DFT results

According to DFT-LDA, Ru<sub>2</sub>PtNi intermetallic (No. 187) (remark: doubtful: the average over energy may be far from the value at the Fermi level itself, and can even change the other way) has a density of states N(E) averaged over approximately E<sub>F</sub> ± 0.2 eV of 1.197 states/eV per atom.
In the lab, InN (Fm-3m) shows a bulk modulus of 170 GPa. At the DFT (PBEsol) level, rock-salt indium(III) nitride (No. 225) shows a B<sub>0</sub> of 179 GPa.
At the DFT (PBEsol) level, Li<sub>8</sub>TeS<sub>3</sub> (No. 221) shows a CBM effective mass of 0.39 m_0.
At the DFT-LDA level, Ga2AlN3 (P3m1) shows a volume per atom of 10.8 A^3/atom.
Experiment gives ZnSe (F-43m) a band gap of 2.67 eV (300 K, direct). According to GW (G₀W₀@PBE), cubic zinc(II) selenide has a calculated minimum vertical band gap of 2.377 eV.
According to DFT (PBEsol), BeHg3Te4 (P-43m) has a B<sub>0</sub> of 46 GPa.
According to r2SCAN meta-GGA, the strontium molybdenum selenide SrMoSe<sub>4</sub> (No. 88) has a direction-averaged hole mass m<sub>h</sub> (harmonic mean) of 1.046 m_0.
According to vdW-DF-cx, TiNbMoC2 (R3m) has a density of states N(E) averaged over approximately E<sub>F</sub> ± 0.2 eV of 0.351 states/eV per atom.